At the GGA-PBE level, CuNi3 (space group I4/mmm, No. 139) (uniaxial [110] strain of +3%) shows an average volume per atom of 11.2 Å^3/atom.
At the LDA (VWN) level, WRu3O8 (space group R-3, No. 148) shows a DOS near E_F (about ±0.4 eV) of 0.619 states/eV per atom.
At the GGA-PBEsol level, NbCsS3 (space group Pm-3m, No. 221) shows a DOS near E_F (about ±0.2 eV) of 0.397 states/eV per atom.
At the PET-MAD-S 1.6 (machine-learned potential) level, NbSrO2Se (space group P4/mmm, No. 123) (under 15 GPa) shows an average volume per atom of 15.9 Å^3/atom.
According to HSE, ordered SnZr0.5Ti0.5O3 (space group P4mm, No. 99) has a calculated energy band gap of 2.24 eV.
At the GGA-PBEsol level, ordered In0.5Ga0.25Al0.25As (space group R3m, No. 160) shows a density of 5.099 g/cm3, a mean nearest-neighbour distance of 2.513 Å, a lattice parameter a of 4.160 Å, a unit cell dimension c of 40.82 Å and an average distance from the As site to its 4 nearest neighbors of 2.550 Å.
According to GGA-PBEsol, NbSiC2 (space group P3m1, No. 156) (uniaxial [11-20] strain of -2%) has a DOS near E_F (about ±0.4 eV) of 0.255 states/eV per atom, an E(ε) − E(0) of 4.603 meV per atom and a uniaxial normal stress (compression negative) of -5.492 GPa.
At the HSE level, VSe2 (space group P-3m1) (on the lattice of HfSe2) shows a maximum local spin moment of 1.460 μB.
At the r²SCAN+D4 level, Ga2BP3 (space group Imm2, No. 44) shows an electron effective mass m* of 0.33 mₑ.
According to MACE-MPA-0 (machine-learned potential), CoIrSi2 (space group Pmn21, No. 31) (remark: doubtful: it relaxed to a cell whose proportions differ from the given one's by over 8%) has a B_0 of 188 GPa.
According to r²SCAN, TaVMoO8 (space group Cm) (at 10 GPa) has a lattice parameter a of 19.68 Å, a length of lattice vector b of 3.685 Å, a unit cell dimension c of 3.833 Å, a density of 5.448 g/cm3, a mean nearest-neighbour distance of 1.780 Å and a shortest O–neighbor distance in the first coordination shell of 1.611 Å.
According to GGA-PBE, Al6P5As (space group Pm) has an electron effective mass m* of 0.31 mₑ.
At the GGA-PBE level, WZrN2 (space group P-3m1, No. 164) (remark: without LO-TO splitting) shows a top zone-centre optical mode of 522 1/cm.
According to DFT-LDA, ordered Hf0.75Zr0.25O2 (space group P-42m, No. 111) (remark: doubtful) has a direction-averaged hole mass m_h (harmonic mean) of 1.440 mₑ.
According to DFT-LDA, WC-type niobium(III) nitride (uniaxial [0001] strain of +1%) has an average volume per atom of 10.5 Å^3/atom. Experiment gives unstrained NbN (P-6m2) a volume of 10.44 Å³/atom (diffraction).
According to PET-OMAD-S (machine-learned potential), Zn2Bi (space group P63/mmc) has a C11 of -14.92 GPa, a C12 of 136.5 GPa, a C13 of 48.45 GPa, a C33 of 96.89 GPa and a C44 of -18.45 GPa.